Computed values

| Formula | Space group | System | Theory | Remark | Result | experiment |
|---|---|---|---|---|---|---|
| Al₈Y₅La₃O₂₄ | No. 6 | - | HSE06 | - | theoretical band gap 6.5 eV | - |
| Li2GeO3 | C2/m | - | r²SCANh | - | theoretical band gap 6.4 eV | Li2GeO3 (Cmc21): optical gap 6.0 eV |
| AlGa₃P₄ | No. 121 | (110) face | r2SCAN | - | surface energy 0.9 J/m² | - |
| Al₃Ga₈Ca₁₂Si₁₂AsN₃₆ | No. 1 | - | r2SCAN | - | energy of formation -1.2 eV per atom | - |
| KSi₈As₃ | No. 11 | - | r2SCAN | - | energy of formation -0.2 eV per atom | - |
| Cs2Ru8Ir4Al7Ge3Si2 | P4mm | - | r²SCAN+rVV10 | - | elongation of the equilibrium shape 1; flatness of the equilibrium shape 3.59; share of the equilibrium shape on its main form of face 63 %; mean surface energy of the equilibrium shape 1.01 J/m²; formation energy of a 5 nm particle -0.357 eV per atom; sphericity of the equilibrium shape 0.71 | - |
| RuCo₂ScB₂ | No. 65 | (010) face | RPBE | - | adsorption energy of whole N2 in RPBE -1.18 eV | - |
| HfLi₂Te₃ | No. 12 | Cu interstitial defect | r²SCAN+rVV10 | may include the filling of a band | binding energy of one added Cu atom -0.90 eV | - |
| SnAcGe | No. 63 | (151) face | LDA | - | work function 3.3 eV | - |
| CaC2-type BaO₂ | - | - | r²SCAN, without spin-orbit coupling, over all directions | - | mean electron mass 0.57 electron masses | - |
| WHfSe₄Cl₂ | No. 5 | (001) face | r²SCAN+rVV10 | - | ionization potential 5.4 eV | - |
| Al₂Cs₃H₃F₆ | No. 176 | - | PBEsol | - | change of the gap with temperature near 300 K at a fixed lattice -1.803 meV/K; electronic permittivity in PBEsol 1.90; static permittivity in PBEsol 4; mean energy of the polar phonons in PBEsol 31 meV | - |
| Zr₂GeSeS₄ | No. 11 | - | HSE06 | - | energy of formation -1.4 eV per atom | - |
| TiTe₃ | No. 11 | (001) face | r²SCAN+D4 | - | surface energy 0.2 J/m² | - |
| ZrTm₂S₅ | No. 62 | (001) face, against: TiO2 | band alignment in G0W0 (on r²SCAN's bands) | 4f levels left out | ionisation energy by G0W0 7.09 eV; electron affinity by G0W0 4.71 eV; barrier for electrons from rutile TiO2 by G0W0 at the most stable face 0.06 eV; barrier for holes from rutile TiO2 by G0W0 -1.07 eV; limiting barrier from rutile TiO2 by G0W0 -1.07 eV | - |
| Al₂Ir₄Nb₃Sb₃ | No. 215 | - | r²SCAN+rVV10 | - | bulk modulus 187 GPa | - |
| Al₃In₁₁MgEuF₂₄ | No. 65 | - | HSEsol | - | volume 17 Å³ per atom | - |
| PdThOTe | P4/nmm | (112) surface | r2SCAN | - | surface energy 0.6 J/m² | - |
| Gd25Rh53 | P-3m1 | - | r2SCAN | the magnetic order is undecided | net moment 2.2 μB per atom | - |
| ScPdSn | F-43m | - | PBEsol, with faces that a learned potential relaxed and DFT didn't | - | formation energy of a 5 nm particle, from slabs that a learned potential relaxed and DFT didn't -0.607 eV per atom | - |
| LiTaTeO6 | P42nm | - | r2SCAN | - | hole self-trapping energy 0.41 eV; depth of the self-trapped hole's level 1.78 eV | - |
| Ga(OH)2F | C2 | - | vdW-DF3-opt2 | - | net moment 0.0 μB per atom | - |
| Mg₃Lu₂O₆ | No. 36 | - | r2SCAN | - | shear modulus 86 GPa; Young's modulus 219 GPa | - |
| TaMoB2 | P21/m | - | r2SCAN | - | bulk modulus 310 GPa | - |
| Sr3Al10Si2 | C2/m | - | r2SCAN | - | surface energy of the lowest termination of the easiest face 0.72 J/m² | - |
| LaBiAl2O6 | R3 | - | HSE06 | - | theoretical least direct gap 4.82 eV; density 7.59 g/cm³; energy above competing phases 45 meV/atom | - |
| MgSn₂F₁₀·2H₂O | No. 2 | - | r²SCAN+rVV10 | - | theoretical band gap 5.6 eV | - |
| AgSb₂Se₆ | No. 162 | (21̄1̄1) face | r²SCAN+rVV10 | - | surface energy 0.3 J/m² | - |
| MgBiSbO₆ | No. 102 | - | r²SCAN+rVV10 | - | theoretical band gap 0.8 eV | - |
| La₁₃Cs₁₁N₂Se₃S₂₀ | No. 1 | - | r2SCAN | - | density 4.46 g/cm³; energy above competing phases 28 meV/atom; cohesive energy 4.85 eV/atom | - |
| Mg₂Ag₃AsO₆ | No. 151 | - | r2SCAN | - | bulk modulus 133 GPa | - |
| AlSF | No. 131 | (101) face | r2SCAN | - | surface energy 0.8 J/m² | - |